1. V2O5 [Pbam]: RPBE (remark: doubtful: it includes the strain energy of another functional's geometry) enthalpy of formation -2.2 eV/atom [experiment: V2O5 (Pmmn): formation enthalpy = -1600 kJ/mol, or -2.3 eV/atom (298 K)]
2. nickel(II) tungstate [P2/c], -1.2% strain applied along the [100] axis: PBE magnetic moment 0.3 μB/atom
3. KBiSn2O6 [Amm2], +2% [010] uniaxial strain, lateral dimensions fixed: PBE avg. NN distance rNN 2.168 Å, minimum first-shell distance around K 2.957 Å, maximum first-shell K–neighbour separation r_max 3.608 Å
4. Ga3Al2B3N8 [Pmm2]: PET-MAD-S 1.6 (machine-learned potential) (remark: doubtful: it includes the strain energy of another functional's geometry) enthalpy of formation -0.6 eV/atom
5. rock-salt titanium monocarbide [Fm-3m], +2% [001] uniaxial strain, lateral dimensions fixed: GFN1-xTB (tight binding) lowest optical phonon frequency at Γ (imaginary shown as negative) 322.2 cm^-1
6. LiCo2Ga3O8 [Pmna]: PBE+U enthalpy of formation -1.9 eV/atom
7. copper chromium disulfide [R-3m]: r2SCAN (remark: doubtful: it includes the strain energy of another functional's geometry) enthalpy of formation -0.7 eV/atom
8. Hf2Ta3NbC6 [Pm]: r2SCAN volume 12 Å³/atom
9. cubic aluminium nitride [F-43m], -2% strain applied along the [001] axis: MEAM (force field) volume 10 Å³/atom [experiment: unstrained AlN (P63mc): volume = 10.43 Å³/atom (diffraction)]
10. Ta2VC3 [Immm], -2.4% biaxial strain in the (001) plane: PBE volume 10 Å³/atom
11. Hf2ZrGeSe8 [R3m]: MACE-MPA-0 (machine-learned potential) volume 22 Å³/atom
12. Ni4In7Sb [R3m], (0001) in-plane biaxial strain of +2.4%: PBE mean density of states in a window of roughly ±0.4 eV centred on EF 0.478 states/eV per atom, energy difference ΔE with respect to the unstrained lattice 7.454 meV/atom, mean in-plane stress (negative in compression) 2.610 GPa
13. calcite-type vanadium(III) borate: PBEsol a-axis length 4.602 Å, cell parameter along the c axis 14.38 Å, density ρ 4.147 g/cm³, avg. NN distance rNN 1.510 Å [experiment: a = 4.573, c = 14.32 Å (diffraction)]
14. zinc(II) sulfide [P3m1]: r2SCAN a-axis length 3.809 Å, cell parameter along the c axis 24.90 Å, density ρ 4.138 g/cm³, avg. NN distance rNN 2.333 Å [experiment: ZnS (phase not stated): density = 4.09 g/cm³ (298 K, CVD)]
15. Mg3CoGe2O8 [P2_1/c]: PBE+U magnetic moment 0.2 μB/atom
16. AgSiF6 [P-1]: WC volume 12 Å³/atom
17. gallium orthotantalate [P1]: HSE06@PBE calculated direct band gap 5.888 eV
18. V2Fe21B6 [Fm-3m]: PBE volume 10 Å³/atom
19. Cu2InSn [P4/mmm], cell parameters taken from Ag2InSn: PBEsol (remark: doubtful) mean density of states in a window of roughly ±0.2 eV centred on EF 0.385 states/eV per atom
20. TiTa [P-3m1]: SCAN (remark: doubtful: it includes the strain energy of another functional's geometry) enthalpy of formation 0.2 eV/atom
21. GeSiO4 [P2_1/c], -1.5% strain applied along the [001] axis: PBEsol volume 9 Å³/atom
22. MgZnO2 [P3m1]: vdW-DF-cx enthalpy of formation -2.2 eV/atom
23. ZrTiSi4 [F222], (010) in-plane biaxial strain of -0.8%: r2SCAN mean density of states in a window of roughly ±0.2 eV centred on EF 0.328 states/eV per atom, energy difference ΔE with respect to the unstrained lattice 2.647 meV/atom, mean in-plane stress (negative in compression) -3.403 GPa
24. hafnium titanate [Pc], (001) in-plane biaxial strain of -0.8%: HSE06 calculated E_gap 4.7 eV [experiment: HfTiO4 (orthorhombic, Pbcn): optical gap = 3.42 eV (film, as deposited, indirect allowed transition, XPS Hf:Ti 0.48:0.52, optical absorption)]
25. Mg5Zn3S7Se [P3m1]: PBE enthalpy of formation -1.2 eV/atom
26. niobium diantimonide [C2/m], (010) in-plane biaxial strain of -1.6%: MACE-MPA-0 (machine-learned potential) energy difference ΔE with respect to the unstrained lattice 7.226 meV/atom, mean in-plane stress (negative in compression) -3.269 GPa
27. Y2Se2Te [I-4m2]: PET-MAD-S 1.6+D3(BJ) (machine-learned potential) lowest optical phonon frequency at Γ (imaginary shown as negative) 22.65 cm^-1
28. Cu2HgSnS4 [I-42m]: PBEsol melting point 833.8 K [experiment: melting point = 845 °C (tetragonal, congruent)]
29. HfZrS4, free-standing 2D crystal, in-plane εxx = εyy = +2%: LDA energy difference ΔE with respect to the unstrained lattice 8.446 meV/atom, mean in-plane stress (σxx + σyy)/2 (negative in compression) 1.821 N/m
30. BaTaO3 [Pm-3m]: PET-OMAD-S (machine-learned potential) volume 14 Å³/atom
31. YLaCl6 [P-6], (0001) in-plane biaxial strain of +3%: PBE calculated E_gap 3.8 eV
32. Na6CdCl8 [Fm-3m]: PBE calculated direct band gap 4.086 eV